Calculated properties

hexagonal HfCu2Al (space group P6_3/mmc), point defect Sn(Al), 1 in 8 | LDA (remark: doubtful: it includes the strain energy of another functional's geometry) | energy of substitution 0.35 eV
Hg2Zn3S3Se2 (space group R3m), neutral Zn vacancy (site 1 of 3), 40-atom cell | HSE06 | calculated largest eigenvalue gap in the neighborhood of the Fermi level 1.063 eV | calculated gap between the highest occupied and lowest unoccupied levels 0.000 eV
monoclinic ordered CdS0.2Te0.8 (space group Cm) | PET-OMat-S (machine-learned potential) | cell volume per atom 34.2 Å3/atom
monoclinic ordered Mg0.5Cd0.5S0.75Se0.25 (space group Cm) | r²SCAN+D3(BJ)-ATM | electron effective mass m* 0.21 m₀
orthorhombic Cu2FeGeSe4 (space group Fmm2) | PBEsol+DMFT | largest long-lived d-shell local moment in the paramagnetic state 3.022 Bohr magnetons | highest instantaneous on-site magnetic moment of the d electrons 3.124 Bohr magnetons
monoclinic TaSn3Te6Se2 (space group Pm) | r²SCAN+rVV10 (remark: doubtful) | optical reflectance for 589 nm light 35.07 % | real part of the complex refractive index at 589 nm 2.928
trigonal Zr3Ta2AlC2 (space group P3m1), point defect v(Ta)^{0} (site 1 of 2), 32-atom cell, from the pure elements | r²SCAN | defect formation enthalpy ΔH_f 3.39 eV
cubic MnIrCoGe (space group F-43m), point defect Ag(Ir), 1 in 8 | PBEsol | energy of substitution 1.97 eV
tetragonal Si4CSn2Ge (space group P-4m2) | PET-MAD-S 1.6 (machine-learned potential) | cell volume per atom 20.7 Å3/atom
cubic ZrV2O7 (space group Pa-3), point defect Y(Zr), 1 in 4 | PBEsol | total spin moment m_s of the cell 1 Bohr magnetons | highest spin magnetic moment among all atomic sites 0.048 Bohr magnetons
orthorhombic GaBP2 (space group Pmc2_1), point defect Ge(Ga), 1 in 8 | HSE06 | calculated largest eigenvalue gap in the neighborhood of the Fermi level 0.368 eV | calculated gap between the highest occupied and lowest unoccupied levels 0.000 eV
monoclinic ordered Mg0.2Cd0.8Se0.2Te0.8 (space group Cm), point defect H(i)^{0}, 30-atom cell | AK13 | calculated largest eigenvalue gap in the neighborhood of the Fermi level 1.325 eV | calculated gap between the highest occupied and lowest unoccupied levels 0.799 eV
orthorhombic YPd2Ga (space group Pnma), (100) slab, 10.9 Å film | HISS | calculated band-gap energy 0.00 eV
hexagonal TiMnGaC (space group P-6m2), point defect Si(C), 1 in 8 | SCAN+rVV10 | electronic DOS in a window of about ±0.4 eV centered on the Fermi energy 0.493 states/eV per atom | spin polarisation of the electronic states near the Fermi level 5.03 % | total spin moment m_s of the cell 17.81 Bohr magnetons | highest spin magnetic moment among all atomic sites 3.189 Bohr magnetons
cubic Mn4Ir7Ge6 (space group Im-3m) | rev-vdW-DF2 (remark: not the ground state) | electronic DOS in a window of about ±0.4 eV centered on the Fermi energy 0.619 states/eV per atom | spin polarisation of the electronic states near the Fermi level 14.43 % | highest spin magnetic moment among all atomic sites 3.729 Bohr magnetons [experimental value: ordered moment = 4.11 μB (for Mn, 10 K, neutron powder diffraction)]
tetragonal Ni3InAl2 (space group P4/mmm), (110) slab, 4.1 Å film | PBEsol | calculated band-gap energy 0.00 eV
monoclinic Ba2Ag2S2Se (space group C2/m), (001) slab, 17.8 Å film | HSE06 | mean NN distance 2.731 Å | z_max − z_min of the slab's atomic positions 15.56 Å | minimum atomic pair distance r_min 2.529 Å
tetragonal Pd12CuSn3 (space group P4/mmm), point defect Ge(Sn) (site 1 of 2), 1 in 6 | PBEsol | energy of substitution 0.47 eV
orthorhombic ordered Si0.125Ge0.875 (space group Amm2) | Tersoff (force field) | highest Γ-point phonon frequency of the simulation cell 451.9 cm^-1 | mixing enthalpy (reference states: Si and Ge, both in space group I4/mmm) 4.208 meV atom⁻¹
Co5Ag3 (space group P3m1) | PBEsol+DMFT | largest long-lived d-shell local moment in the paramagnetic state 1.589 Bohr magnetons | highest instantaneous on-site magnetic moment of the d electrons 1.859 Bohr magnetons
tetragonal TaPd2Cu (space group P4/mmm), (110) slab, 10.0 Å film | r²SCAN | surface energy per unit area 2.05 J/m²
Ba3Mg6Pt3AgAu2 (space group Fmm2) | SCAN+rVV10 | E_form -0.77 eV atom⁻¹
KAt (space group Fm-3m), neutral K vacancy, 32-atom cell | r²SCAN | mean outward relaxation of the nearest neighbours around the defect 0.050 Å | maximum displacement of a host atom from its unrelaxed position 0.050 Å
monoclinic PdCuBr6 (space group C2/m), 2D sheet, 1 layer | LDA | electronic DOS in a window of about ±0.2 eV centered on the Fermi energy 0.920 states/eV per atom | highest spin magnetic moment among all atomic sites 0.000 Bohr magnetons